When unstrained C (diamond, Fd-3m) is measured, the highest zone-centre phonon is 1331 cm⁻¹ (Raman). AIREBO (force field) gives C [Fd3̄m] ((110) in-plane biaxial strain of +1%) (remark: without LO-TO splitting) a highest zone-center phonon of 1605 cm⁻¹.

In the lab, unstrained BP (zinc blende, F-43m) shows a highest zone-centre phonon of 794 cm⁻¹ (300 K, Raman scattering). r2SCAN predicts that wurtzite BP ((0001) in-plane biaxial strain of -1%) (remark: without LO-TO splitting) has a highest zone-center phonon of 837 cm⁻¹.

LDA predicts that ordered Ga₀.₅Al₀.₅As₀.₅Sb₀.₅ [P3m1] (under uniaxial strain of +1.6% in the [0001] direction) (remark: without LO-TO splitting) has a highest zone-center phonon of 328 cm⁻¹.

PET-OMat-S+D3(BJ) (machine-learned potential) gives GaScCl₆ [R3] (remark: without LO-TO splitting) a highest zone-center phonon of 331 cm⁻¹.

In the lab, MoSSe (Janus 2H-type monolayer, P3m1) shows a highest zone-centre phonon of 441 cm⁻¹ (monolayer, 298 K, Raman). LDA gives MoSSe [P6̄m2] ((0001) in-plane biaxial strain of -0.75%) (remark: without LO-TO splitting) a highest zone-center phonon of 468 cm⁻¹.

PET-OMAD-S (machine-learned potential) gives InB5P6 [Cm] (remark: without LO-TO splitting) a highest zone-center phonon of 804 cm⁻¹.

In the lab, unstrained Sb2Te3 (rhombohedral, R-3m) shows a highest zone-centre phonon of 165 cm⁻¹ (Raman spectroscopy). LDA predicts that Sb₂Te₃ [R3̄m] ((0001) in-plane biaxial strain of +2%) (remark: without LO-TO splitting) has a highest zone-center phonon of 162 cm⁻¹.

PET-OMat-S (machine-learned potential) gives Mn₂CoNi [P4/mmm] (remark: without LO-TO splitting) a highest zone-center phonon of 264 cm⁻¹.

PBE+D3(BJ) gives tetragonal LaOBiS₂ (under uniaxial strain of -0.75% in the [110] direction) (remark: without LO-TO splitting) a highest zone-center phonon of 494 cm⁻¹.

MACE-MPA-0 (machine-learned potential) predicts that Ba₂ZrSnO₆ [P4/mmm] (remark: without LO-TO splitting) has a highest zone-center phonon of 662 cm⁻¹.

GFN1-xTB (tight binding) predicts that In5P2As3 [R3m] (remark: without LO-TO splitting) has a highest zone-center phonon of 343 cm⁻¹.

As measured, Ge0.25Si0.75 (diamond-type random alloy, Fd-3m) has a highest zone-centre phonon of 502 cm⁻¹ (film, 300 K, Raman scattering). r2SCAN gives ordered Ge₀.₂₅Si₀.₇₅ [P3m1] (remark: without LO-TO splitting) a highest zone-center phonon of 501 cm⁻¹.